{"compound": "tetragonal ZnInGaSe4", "space_group": "I-4", "method": "DFT-HSE06", "calculated smallest direct gap [eV]": 2.17, "calculated E_g^SOC [eV]": 2.03}
{"compound": "hexagonal Mg2ZnBN3", "space_group": "P63/mmc", "method": "DFT-HSE06", "calculated smallest direct gap [eV]": 2.10}
{"compound": "rhombohedral K4ZnP2", "space_group": "R-3m", "method": "DFT-HSE06", "calculated smallest direct gap [eV]": 1.70}
{"compound": "triclinic BiTeSe3", "space_group": "P1", "method": "DFT-HSE06", "calculated smallest direct gap [eV]": 0.92}
{"compound": "monoclinic sodium diuranate", "space_group": "C2/m", "method": "DFT-HSE06", "calculated smallest direct gap [eV]": 3.70}
{"compound": "Pb3ZrTi2O9", "space_group": "Pmm2", "method": "DFT-HSE06", "calculated smallest direct gap [eV]": 3.71, "calculated E_g^SOC [eV]": 3.24, "D_calc [g/cm^3]": 7.63, "formation energy with respect to competing phases [meV atom⁻¹]": 29}
{"compound": "monoclinic Ba7Ir6O19", "space_group": "C2/m", "method": "DFT-HSE06", "calculated smallest direct gap [eV]": 1.11}
{"compound": "chalcopyrite BeSiAs2", "method": "DFT-HSE06", "calculated smallest direct gap [eV]": 1.66}
{"compound": "TaNbO4", "space_group": "C2/m", "method": "DFT-HSE06", "calculated smallest direct gap [eV]": 0.71}
{"compound": "hexagonal ScAlCO", "space_group": "P63mc", "method": "DFT-HSE06", "calculated smallest direct gap [eV]": 3.46}
{"compound": "orthorhombic actinium sulfide", "space_group": "Pnma", "method": "DFT-HSE06", "calculated smallest direct gap [eV]": 2.14, "calculated E_g^SOC [eV]": 2.07}
{"compound": "Mg2ZnO3", "space_group": "Cmc21", "method": "DFT-HSE06", "calculated smallest direct gap [eV]": 4.29, "D_calc [g/cm^3]": 3.79, "formation energy with respect to competing phases [meV atom⁻¹]": 57}
{"compound": "tetragonal ordered Mg0.2Zn0.8Se", "space_group": "I-4", "method": "DFT-HSE06", "calculated smallest direct gap [eV]": 2.70, "calculated E_g^SOC [eV]": 2.56}
{"compound": "triclinic Li3Ga(BO3)2", "space_group": "P-1", "method": "DFT-HSE06", "calculated smallest direct gap [eV]": 6.36}
{"compound": "orthorhombic KCuHfS3", "space_group": "Cmcm", "measured": "band gap = 1.7 eV (powder, diffuse reflectance)", "method": "DFT-HSE06", "calculated smallest direct gap [eV]": 1.72, "calculated E_g^SOC [eV]": 1.69, "D_calc [g/cm^3]": 4.83, "formation energy with respect to competing phases [meV atom⁻¹]": -51}
{"compound": "tetragonal palladium(II) selenide", "space_group": "P42/m", "measured": "band gap = 0.2 eV (thermal gap)", "method": "DFT-HSE06", "calculated smallest direct gap [eV]": 0.68, "calculated E_g^SOC [eV]": 0.27}
{"compound": "Sc2Se3", "space_group": "Fddd", "measured": "band gap = 2.13 eV", "method": "DFT-HSE06", "calculated smallest direct gap [eV]": 1.47, "calculated E_g^SOC [eV]": 1.30}
{"compound": "trigonal ordered Mg0.2Zn0.8Te", "space_group": "P3m1", "method": "DFT-HSE06", "calculated smallest direct gap [eV]": 2.27, "calculated E_g^SOC [eV]": 1.97}
{"compound": "NaTlO2", "space_group": "R-3m", "method": "DFT-HSE06", "calculated smallest direct gap [eV]": 1.88}
{"compound": "tetragonal lead orthogermanate", "space_group": "P42/mbc", "method": "DFT-HSE06", "calculated smallest direct gap [eV]": 2.89}
{"compound": "orthorhombic TlCuZrTe3", "space_group": "Cmcm", "method": "DFT-HSE06", "calculated smallest direct gap [eV]": 0.39, "calculated E_g^SOC [eV]": 0.08}
{"compound": "stannite-type CuZn2InSe4", "method": "DFT-r2SCAN", "calculated smallest direct gap [eV]": 0.71, "calculated E_g^SOC [eV]": 0.65}
{"compound": "monoclinic Mg2TeO5", "space_group": "C2/c", "method": "DFT-HSE06", "calculated smallest direct gap [eV]": 4.69, "calculated E_g^SOC [eV]": 4.54, "D_calc [g/cm^3]": 4.81, "formation energy with respect to competing phases [meV atom⁻¹]": 10}
{"compound": "hexagonal NaBC", "space_group": "P63/mmc", "method": "DFT-HSE06", "calculated smallest direct gap [eV]": 2.03}
{"compound": "monoclinic K5BaTaP4", "space_group": "Cc", "method": "DFT-HSE06", "calculated smallest direct gap [eV]": 1.96, "calculated E_g^SOC [eV]": 1.89, "D_calc [g/cm^3]": 2.97, "formation energy with respect to competing phases [meV atom⁻¹]": -50}
{"compound": "defect chalcopyrite mercury thiogallate", "measured": "smallest direct gap = 2.84 eV, band gap = 2.84 eV (single crystal, photoelectric measurements)", "method": "DFT-HSE06", "calculated smallest direct gap [eV]": 2.70, "calculated E_g^SOC [eV]": 2.68}
{"compound": "sulvanite-type copper tantalum sulfide", "method": "DFT-HSE06", "calculated smallest direct gap [eV]": 3.48, "D_calc [g/cm^3]": 4.78, "formation energy with respect to competing phases [meV atom⁻¹]": -88}
{"compound": "TlBiTe2", "space_group": "R-3m", "measured": "density = 8.06 g/cm³", "method": "HSE06+D3", "calculated smallest direct gap [eV]": 0.52, "calculated E_g^SOC [eV]": 0.00, "D_calc [g/cm^3]": 8.44, "formation energy with respect to competing phases [meV atom⁻¹]": -27}
{"compound": "monoclinic Mg2In2Te5", "space_group": "C2", "method": "DFT-HSE06", "calculated smallest direct gap [eV]": 2.02, "calculated E_g^SOC [eV]": 1.76}
{"compound": "orthorhombic AgSbTe", "space_group": "Pnma", "method": "DFT-HSE06", "calculated smallest direct gap [eV]": 0.14, "calculated E_g^SOC [eV]": 0.00}
{"compound": "trigonal YTiSbO6", "space_group": "P312", "method": "DFT-HSE06", "calculated smallest direct gap [eV]": 4.78, "calculated E_g^SOC [eV]": 4.63}
{"compound": "orthorhombic Ag2CdSiSeS3", "space_group": "Pmn21", "method": "DFT-r2SCAN", "calculated smallest direct gap [eV]": 1.24}